{"formula": "MgMo₂O₇", "sg": "P2₁/c", "case": "start: r²SCAN", "xc": "G0W0@r²SCAN", "smallest direct quasiparticle gap from G0W0 on top of r2SCAN [eV]": 6.38, "difference between the direct and fundamental band gaps (G0W0 from r2SCAN) [eV]": 0.00}
{"formula": "alpha-Ga₄GeO₈", "case": "start: r²SCAN", "xc": "G0W0@r²SCAN", "smallest direct quasiparticle gap from G0W0 on top of r2SCAN [eV]": 5.14, "difference between the direct and fundamental band gaps (G0W0 from r2SCAN) [eV]": 0.03}
{"formula": "SiAs₄Te₈", "sg": "F-43m", "case": "start: r²SCAN", "xc": "G0W0@r²SCAN", "smallest direct quasiparticle gap from G0W0 on top of r2SCAN [eV]": 1.32, "difference between the direct and fundamental band gaps (G0W0 from r2SCAN) [eV]": 0.68}
{"formula": "BiNbO4", "sg": "Pnna", "case": "start: r²SCAN", "xc": "G0W0@r²SCAN", "smallest direct quasiparticle gap from G0W0 on top of r2SCAN [eV]": 4.60, "difference between the direct and fundamental band gaps (G0W0 from r2SCAN) [eV]": 0.09, "measured": "BiNbO4 (P-1): band gap 3.36 eV (powder, diffuse reflectance)"}
{"formula": "Rb₂Zn₃GeP₄", "sg": "C222", "case": "start: r²SCAN", "xc": "G0W0@r²SCAN", "smallest direct quasiparticle gap from G0W0 on top of r2SCAN [eV]": 1.03, "difference between the direct and fundamental band gaps (G0W0 from r2SCAN) [eV]": 0.00}
{"formula": "GaAsSe", "sg": "Pnma", "case": "start: r²SCAN", "xc": "G0W0@r²SCAN", "smallest direct quasiparticle gap from G0W0 on top of r2SCAN [eV]": 1.95, "difference between the direct and fundamental band gaps (G0W0 from r2SCAN) [eV]": 0.02}
{"formula": "SnO", "sg": "Pmn2₁", "case": "start: r²SCAN", "xc": "G0W0@r²SCAN", "smallest direct quasiparticle gap from G0W0 on top of r2SCAN [eV]": 3.23, "difference between the direct and fundamental band gaps (G0W0 from r2SCAN) [eV]": 0.75, "measured": "SnO (P4/nmm): smallest direct gap 2.27 eV"}
{"formula": "orthorhombic SiSe₂", "sg": "Ibam", "case": "start: r²SCAN", "xc": "G0W0@r²SCAN", "smallest direct quasiparticle gap from G0W0 on top of r2SCAN [eV]": 3.44, "difference between the direct and fundamental band gaps (G0W0 from r2SCAN) [eV]": 0.25}
{"formula": "CsScP₂S₇", "sg": "C2", "case": "start: r²SCAN", "xc": "G0W0@r²SCAN", "smallest direct quasiparticle gap from G0W0 on top of r2SCAN [eV]": 4.07, "difference between the direct and fundamental band gaps (G0W0 from r2SCAN) [eV]": 0.00}
{"formula": "Sr3Y2Ge3O12", "sg": "Ia-3d", "case": "start: r²SCAN", "xc": "G0W0@r²SCAN", "smallest direct quasiparticle gap from G0W0 on top of r2SCAN [eV]": 5.93, "difference between the direct and fundamental band gaps (G0W0 from r2SCAN) [eV]": 0.00}
{"formula": "rhombohedral LaAlO₃", "sg": "R-3c", "case": "start: r²SCAN", "xc": "G0W0@r²SCAN", "smallest direct quasiparticle gap from G0W0 on top of r2SCAN [eV]": 6.16, "difference between the direct and fundamental band gaps (G0W0 from r2SCAN) [eV]": 0.11, "measured": "band gap 5.6 eV (perovskite)"}
{"formula": "α-As₄S₄", "case": "start: r²SCAN", "xc": "G0W0@r²SCAN", "smallest direct quasiparticle gap from G0W0 on top of r2SCAN [eV]": 3.09, "difference between the direct and fundamental band gaps (G0W0 from r2SCAN) [eV]": 0.13}